Calculated properties

LiMgIr4Sn4 (space group Pmm2, No. 25), (001) in-plane biaxial strain of -0.75% by BLYP => calculated band gap 0.00 eV
Ti3N2 (space group R-3c, No. 167) by r2SCAN => formation energy -1.65 eV per atom
Ba4NiSbO8 (space group Cmmm, No. 65) by BLYP => largest spin moment on one atom 0.852 μB
Y2TiAg6 (space group P6/mmm) by HSE06 => calculated band gap 0.00 eV
C4H12F4O2Se2Sn2 (space group P-1, No. 2), under uniaxial strain of +2.4% in the [100] direction by r2SCAN+D3(BJ) => electron effective mass 1.81 electron masses
InNbH5 (space group Imma) by PBEsol => density of states within about 0.4 eV of the Fermi level 0.326 states/eV per atom
Na4TeO5 (space group I4), +0.5% biaxial strain in the (110) plane by HSE06 => volume 13.0 Å³ per atom; vs experimental value: unstrained Na4TeO5 (P-1): volume = 11.88 Å³/atom (diffraction)
wolframite-type NiMoO4 by PBEsol => largest spin moment on one atom 1.456 μB; vs experimental value: NiMoO4 (C2/m): ordered moment = 1.62 μB (for Ni, 1.5 K, neutron powder diffraction)
TeAsI (space group C2/m, No. 12) by rev-vdW-DF2 => electron effective mass 0.20 electron masses
Ti3Cu2Ga3 (space group P-62m, No. 189) by MACE-MPA-0 (machine-learned potential) => bulk modulus 112 GPa
C2N2 (space group Pbca), +2% biaxial strain in the (001) plane by evGW@r2SCAN => calculated band gap 10.11 eV
Si3C2Sn (space group P3m1, No. 156), (0001) in-plane biaxial strain of +1.5% by HSE06 => calculated band gap 0.00 eV
CoRuNi4Zn2C2 (space group I4/mmm, No. 139) by PBEsol => elastic constant C33 503.9 GPa, elastic constant C44 87.61 GPa, Poisson's ratio (Hill average) 0.312, longitudinal speed of sound in a polycrystal 6.548 km/s, transverse speed of sound in a polycrystal 3.423 km/s, elastic Debye temperature 518.5 K
CuIn2Bi (space group R3m, No. 160), pressurized to 6 GPa by HSE06 => calculated band gap 0.00 eV
BaSiP2O8 (space group C2/m), -2.4% biaxial strain in the (001) plane by HSE06 => volume 12.1 Å³ per atom
Co3PtN (space group P-4m2, No. 115) by HSE12 (remark: not the ground state) => magnetic moment 0.04 μB per atom
monoclinic Cu2GeS3 (space group Cc, No. 9) by PET-OMat-S (machine-learned potential) => volume 18.8 Å³ per atom
V5Ga4 (space group I4/mmm, No. 139) by PBEsol => formation energy -0.18 eV per atom
Y2SeO6 (space group I-42m), -3% biaxial strain in the (110) plane, other dimensions held by r2SCAN (remark: doubtful) => hole mass (harmonic mean over directions) 1.754 m_e
WNi8 (space group I4/mmm, No. 139), under uniaxial strain of -2.4% in the [100] direction by r2SCAN => density of states within about 0.2 eV of the Fermi level 1.173 states/eV per atom, energy relative to the unstrained cell 5.894 meV/atom, uniaxial stress, positive in tension -7.653 GPa
IF5 (space group Cmc2_1, No. 36), pressurized to 2 GPa by evGW0@PBEsol => calculated band gap 8.59 eV
SnNb2O6 (space group C2/c, No. 15), (001) in-plane biaxial strain of +3% by HSE06 => calculated band gap 2.63 eV; vs experimental value: unstrained SnNb2O6 (C2/c): optical gap = 2.33 eV (roughly, with about 2.45 eV in most powders from a flux, at an unstated temperature, by diffuse reflectance)
TiFe6Ge4Si2 (space group P6/mmm, No. 191), under uniaxial strain of +1.5% in the [1-100] direction by PET-OMat-S (machine-learned potential) => volume 12.9 Å³ per atom
Ba2CdS3 (space group P-3m1, No. 164) by HSE06 => formation energy -1.67 eV per atom
Lu3ZrAs4 (space group Cmmm) by PBEsol => formation energy -1.40 eV per atom
Ti2ZrMoC4 (space group C2/m, No. 12) by rMS-RPBEl => density of states within about 0.2 eV of the Fermi level 0.334 states/eV per atom
BaSrCl4 (space group P4/mmm, No. 123), (110) in-plane biaxial strain of +1.6% by r2SCAN (remark: doubtful) => electron effective mass 0.54 electron masses
Ru4CoIr7 (space group C2, No. 5), under uniaxial strain of -1.2% in the [010] direction by PBEsol => calculated band gap 0.00 eV
CuN2 (space group R-3m, No. 166) by r2SCAN+rVV10 => density of states within about 0.2 eV of the Fermi level 0.308 states/eV per atom, mean Fermi velocity 6.918 10⁵ m/s
CuMn2InS4 (space group I-42m) by SevenNet-0 (machine-learned potential) (remark: without LO-TO splitting) => highest zone-center phonon 277 cm⁻¹
Cu7Pb (space group Fm-3m, No. 225) by r2SCAN => density 10.18 g/cm³, mean distance to the nearest neighbour 2.660 Å, lattice constant a 7.522 Å, mean distance from the Pb site to its 12 nearest neighbours 2.660 Å
Zr2CoGe (space group P2_1/m, No. 11), +1% biaxial strain in (010), no Poisson relaxation by PBEsol => density of states within about 0.2 eV of the Fermi level 0.953 states/eV per atom, energy relative to the unstrained cell 3.089 meV/atom, mean in-plane stress, positive in tension 2.900 GPa